Calculated properties

Experiment gives CdSiP2 (I-42d) a formation enthalpy of -108.8 kJ/mol. CdSiP2 [I-42d] was studied in vdW-DF-cx, where its formation enthalpy equals -0.19 eV per atom.
In the lab, CuSiO3·H2O (R-3) shows a formation enthalpy of -324.8 kcal/mol for CuSiO3(H2O) (dioptase). Within r2SCAN+D3, CuSiO3·H2O [R-3] is found to have a formation enthalpy of -1.70 eV per atom.
Experimentally, YIr2 (Fd-3m) has a formation enthalpy of -178.2 kJ/mol, or -0.6156 eV/atom (powder, direct synthesis calorimetry at 1473 K). Within vdW-DF3-opt2, C15 YIr$_2$ [Fd$\bar{3}$m] is found to have a formation enthalpy of -0.82 eV per atom.
Experimentally, CaMoO4 (I41/a) has a formation enthalpy of -1546 kJ/mol (tetragonal, 298 K). Within rVV10, scheelite-type CaMoO4 [I41/a] is found to have a formation enthalpy of -2.76 eV per atom.
In the lab, Pb3O4 (P42/mbc) shows a formation enthalpy of -734.7 kJ/mol (tetragonal, 298 K). Within r2SCAN meta-GGA, tetragonal Pb$_3$O$_4$ is found to have a formation enthalpy of -1.17 eV per atom.
Within HSE06 hybrid DFT, EuPd2Si2 [I4/mmm] is found to have a formation enthalpy of -0.82 eV per atom.
In the lab, CaTiSiO5 (sphene) shows a formation enthalpy of -2603 kJ/mol (298.15 K). titanite (CaTiSiO$_5$) [C2/c] was studied in vdW-DF-cx, where its formation enthalpy equals -3.18 eV per atom.
Within r2SCAN+D3, tetragonal NaYTe$_4$O$_{10}$ [P4$_2$/nbc] is found to have a formation enthalpy of -1.72 eV per atom.
When LiNbO3 (R3c) is measured, the formation enthalpy is -1338 kJ/mol. ferroelectric LiNbO$_3$ was studied in DFT (PBEsol), where its formation enthalpy equals -2.63 eV per atom.
Experiment gives TiS2 (P-3m1) a formation enthalpy of -407 kJ/mol (powder, thermochemical tables of Kubaschewski et al.). 1T-TiS$_2$ was studied in r2SCAN meta-GGA, where its formation enthalpy equals -1.50 eV per atom.
Experiment gives CsIO3 (phase not stated) a formation enthalpy of -526.3 kJ/mol (298 K). rhombohedral CsIO$_3$ [R3m] was studied in SCAN, where its formation enthalpy equals -1.08 eV per atom.
When PtSb2 (Pa-3) is measured, the formation enthalpy is -159.6 kJ/mol, or -0.5514 eV/atom (powder, high-temperature direct synthesis calorimetry). Within vdW-DF2, pyrite-type PtSb$_2$ is found to have a formation enthalpy of -0.34 eV per atom.
As measured, CrB2 (P6/mmm) has a formation enthalpy of -30 kcal/mol (hexagonal). Within PET-OMat (a learned potential that was trained on PBE), at its own relaxed structure and not DFT's, AlB2-type CrB$_2$ [P6/mmm] is found to have a formation enthalpy of -0.34 eV per atom.
Within DFT (PBEsol), SbSBr [Pnma] is found to have a formation enthalpy of -0.47 eV per atom.
orthorhombic La$_3$LuSe$_6$ [Pnnm] was studied in r2SCAN meta-GGA, where its formation enthalpy equals -2.30 eV per atom.
Within optB86b-vdW, orthorhombic La$_3$CuO$_2$S$_3$ [Pnma] is found to have a formation enthalpy of -2.57 eV per atom.
D022 NbAl$_3$ [I4/mmm] was studied in DFT (PBE), where its formation enthalpy equals -0.43 eV per atom.
monoclinic Rb$_3$Ta$_2$AsS$_{11}$ [Cc] was studied in r2SCANh, where its formation enthalpy equals -1.01 eV per atom.
Experiment gives SiI4 (Pa-3) a formation enthalpy of -45.3 kcal/mol (298 K). SiI4 [Pa-3] was studied in PET-MAD (a learned potential that was trained on r2SCAN), at its own relaxed structure and not DFT's, where its formation enthalpy equals -0.43 eV per atom.
Within HSE06 hybrid DFT, orthorhombic Rh$_2$Si [Pnma] is found to have a formation enthalpy of -0.89 eV per atom.
When RbC8 (Fddd) is measured, the formation enthalpy is -0.0559 eV/atom (298 K). stage-1 RbC$_8$ was studied in r2SCAN meta-GGA, where its formation enthalpy equals -0.06 eV per atom.
Within DFT-LDA, skutterudite RhAs$_3$ is found to have a formation enthalpy of -0.47 eV per atom.
In the lab, Co3O4 (Fd-3m) shows a formation enthalpy of -880.7 kJ/mol (298 K). cubic Co$_3$O$_4$ was studied in DFT (PBE), where its formation enthalpy equals -1.02 eV per atom.
In the lab, Mg2Pb (Fm-3m) shows a formation enthalpy of -52.72 kJ/mol (antifluorite, 300 K). Mg2Pb [Fm-3m] was studied in r2SCAN meta-GGA, where its formation enthalpy equals -0.17 eV per atom.
monoclinic GdCd$_4$O(BO$_3$)$_3$ [Cm] was studied in rVV10, where its formation enthalpy equals -2.16 eV per atom.
haydeeite (Cu$_3$Mg(OH)$_6$Cl$_2$) was studied in r2SCAN+D4, where its formation enthalpy equals -1.22 eV per atom.
monoclinic Bi$_2$CdS$_4$ [C2/m] was studied in vdW-DF3-opt2, where its formation enthalpy equals -0.49 eV per atom.
A15 V$_3$Ir [Pm$\bar{3}$n] was studied in DFT (PBEsol), where its formation enthalpy equals -0.50 eV per atom.
Measurements on Li2S (Fm-3m) find a formation enthalpy of -441.4 kJ/mol (298.15 K). antifluorite Li$_2$S was studied in r2SCAN meta-GGA, where its formation enthalpy equals -1.51 eV per atom.
Measurements on Ba2TiO4 (P21/c) find a formation enthalpy of -2243 kJ/mol. Within optB86b-vdW, monoclinic Ba$_2$TiO$_4$ is found to have a formation enthalpy of -3.23 eV per atom.
In the lab, Ni4B3 (Pnma) shows a formation enthalpy of -179.1 kJ/mol, or -0.2652 eV/atom (orthorhombic, 298 K). Within BEEF-vdW, orthorhombic Ni$_4$B$_3$ is found to have a formation enthalpy of -0.24 eV per atom.
Within SCAN, foordite SnNb$_2$O$_6$ is found to have a formation enthalpy of -2.60 eV per atom.